First-principles data

* Sc-Zr compound ScZr₇ (space group Immm), (100)-oriented surface, 7.8 Å thick film: HISS computed electronic band gap 0.00 eV
* Ti₂TaNbN₄ (titanium tantalum niobium nitride) (space group I4/mmm), (100)-oriented surface, 6.5 Å thick film: HSEsol computed electronic band gap 0.00 eV
* Pt-Pd compound PtPd (space group P-6m2): HSE12 computed electronic band gap 0.00 eV
* (11-20) SrZnOTe surface (space group P6₃mc), 8.3 Å thick film: r2SCAN+D4 computed electronic band gap 3.03 eV
* α-SnSe (space group Pnma), sheet, 2 layers: HSE06 computed electronic band gap 1.39 eV [expt.: SnSe (alpha phase monolayer, staggered black-phosphorus type, Pnma): band gap 2.12 eV (monolayer, film, 4.2 K, scanning tunneling spectroscopy)]
* ZnPbAsSb (space group I212121): vdW-DF2 computed electronic band gap 0.00 eV
* InSb3STe5 (space group Cm): HSE06+D3 computed electronic band gap 0.60 eV
* Cs2RuO2Cl4 (space group I4/mmm): HISS+SOC computed electronic band gap 4.03 eV
* Co-Pt-Ni compound Co₂PtNi₂ (space group C2/m): r²SCAN computed electronic band gap 0.00 eV
* Sr-Zn-In-Ga compound SrZn₂InGa (space group I4mm): BEEF-vdW computed electronic band gap 0.00 eV
* (11-20) YScAsTe surface (space group R3m), 10.0 Å thick film: r²SCAN computed electronic band gap 0.00 eV
* Rb₂NaMnF₆ (rubidium sodium manganese fluoride), (100) slab, ≈12 Å thick, F → H substitution at the outermost F sites: GGA-PBEsol computed electronic band gap 0.00 eV
* Ta-Rh compound Ta₄Rh₅, (100) slab, around 8 Å thick, {110} surface in the parent cubic setting, substitutional Ru on the outermost Rh sites: r²SCAN computed electronic band gap 0.00 eV
* TaW6, (10-10) film, about 10 Å thick ({541} on the underlying cubic axes), with Re for the outermost W: HISS computed electronic band gap 0.00 eV
* (11-20) GaAlAsSb surface (space group R3m), 4.2 Å thick film: HSE06 computed electronic band gap 2.16 eV
* HfZr₃Se₈ (hafnium zirconium selenide) (space group R-3m), ultrathin sheet, number of layers: 2: HSE06+D3 computed electronic band gap 1.06 eV
* MgGa₂Te₄ (magnesium gallium telluride) (space group I-42m), (101)-oriented surface, 16.1 Å thick film: OFR2 computed electronic band gap 1.15 eV
* YScIn₂N₄ (yttrium scandium indium nitride) (space group P4mm), (110)-oriented surface, 11.7 Å thick film: HSE12s computed electronic band gap 1.74 eV
* Mn₁₂Si₃Ge (space group Pm-3m): HSE06 computed electronic band gap 0.00 eV
* Yb-Zn-Pb compound YbZnPb (space group P6₃mc), (10-10)-oriented surface, 12.2 Å thick film: HSE06 computed electronic band gap 0.00 eV
* Sn2BiSbSeS4 (space group Cm): HSE06 computed electronic band gap 0.22 eV
* TaRu₃Si₂ (tantalum ruthenium silicide) (space group P4/mmm), (110)-oriented surface, 8.2 Å thick film: HSE06 computed electronic band gap 0.00 eV
* (11-20) copper chromium disulfide surface (space group R3m), 6.9 Å thick film: AM05 computed electronic band gap 0.00 eV [expt.: CuCrS2 (R3m): band gap 0.83 eV (nanostructure, UV-vis-NIR absorption)]
* Pd2AgSb (space group Fm-3m), (110) surface, 6.8 Å film: HSE06 computed electronic band gap 0.00 eV